First-principles data

Calculations on TiZr2N (space group P63/mmc) with r2SCAN yield a V/N of 16.8 Å³ per atom. With MACE-MPA-0 (machine-learned potential), we obtain for W2InScO8 (space group P-3m1) a V/N of 20.3 Å³ per atom. With PET-OMat-S (machine-learned potential), we obtain for In3Pd2 (space group P-3m1) a V/N of 20.8 Å³ per atom. With r2SCAN, we obtain for SnGeSi (space group P3m1) a V/N of 25.7 Å³ per atom. Calculations on ordered Cd0.25Hg0.5Zn0.25Te (space group P-4m2) with MS-B86bl yield a V/N of 33.7 Å³ per atom. With LDA, we obtain for CuMo5 (space group P4/mmm) a V/N of 14.5 Å³ per atom. With r2SCAN+SOC, we obtain for BaSr3SiGe3 (space group Pmm2) a V/N of 29.6 Å³ per atom. Calculations on ordered Si0.125Ge0.875 (space group R3) with r2SCAN yield a V/N of 20.7 Å³ per atom. Calculations on YInSSe (space group R3m) with r2SCAN yield a V/N of 27.8 Å³ per atom. Calculations on In2RhCoO8 (space group P-1) with MACE-MPA-0 (machine-learned potential) yield a V/N of 11.7 Å³ per atom. With PBEsol, we obtain for YBi3O4Se2 (space group Amm2) (+1% biaxial strain in the (001) plane) a V/N of 18.1 Å³ per atom. With PBEsol, we obtain for CdZnSe2 (space group I-42d) a V/N of 25.0 Å³ per atom. With WC, we obtain for Sr4ZnS5 (space group I4/mmm) a V/N of 25.0 Å³ per atom. With r2SCAN, we obtain for P3O4Br (space group P4/mmm) a V/N of 12.4 Å³ per atom. Calculations on LaNiAl4Ge2 (space group R-3m) (-1% biaxial strain in the (0001) plane) with HSE06 yield a V/N of 19.2 Å³ per atom. Calculations on GaNiTa (space group F-43m) with B1WC yield a V/N of 15.1 Å³ per atom. Calculations on BaCaAg2As2 (space group P-3m1) (-1% biaxial strain in the (11-20) plane) with BEEF-vdW yield a V/N of 25.6 Å³ per atom. Calculations on V3Ta2MoC3 (space group P3m1) with PBEsol yield a V/N of 11.9 Å³ per atom. With r2SCAN+SOC, we obtain for Zr2AgCd (space group P4/mmm) a V/N of 20.5 Å³ per atom. With r2SCAN, we obtain for Sc2GaAlN4 (space group P2/m) a V/N of 10.1 Å³ per atom. When unstrained ZnAl2O4 (Fd-3m) is measured, the volume is 9.44 Å³/atom (diffraction). With optB88-vdW, we obtain for zinc aluminate spinel (space group Fd-3m) (biaxially strained by -2% in the (110) plane) a V/N of 9.5 Å³ per atom. Calculations on Sb2SSe2 (space group C2/m) with HSE06+D3(BJ) yield a V/N of 24.6 Å³ per atom. With r2SCAN, we obtain for CGeSi (space group C2/m) a V/N of 14.3 Å³ per atom. Calculations on potassium auride (space group Fm-3m) with r2SCAN yield a V/N of 37.0 Å³ per atom. When Ag2Se (P212121) is measured, the volume is 19.80 Å³/atom (diffraction). With PBEsol, we obtain for Ag2Se (space group Cmcm) a V/N of 21.6 Å³ per atom. With r2SCAN+SOC, we obtain for Cd2Hg2STe3 (space group P3m1) a V/N of 32.7 Å³ per atom. Calculations on Ni5SbTe2 (space group I4/mmm) (at 8 GPa) with r2SCAN+rVV10 yield a V/N of 15.2 Å³ per atom. Calculations on WLuCa2O6 (space group C2/m) with HISS yield a V/N of 12.7 Å³ per atom. With SCAN+rVV10, we obtain for Al2InNAs2 (space group I-4m2) a V/N of 18.9 Å³ per atom. Calculations on Ga2ZnMgSr (space group I-4m2) with r2SCAN yield a V/N of 21.9 Å³ per atom. Calculations on CaLaPdZn2 (space group Imm2) (-1.2% biaxial strain in the (100) plane) with PBEsol yield a V/N of 21.3 Å³ per atom. Calculations on NiV (space group P21/m) (under uniaxial strain of -0.8% in the [010] direction) with LDA yield a V/N of 11.1 Å³ per atom.